Benchmark for Gd3ReO7 (Cmcm)

Volume
- calculated, PBE+U: 13.81 Å³/atom
- calculated, r²SCAN: 13.22 Å³/atom
- lab: 13.27 Å³/atom (diffraction)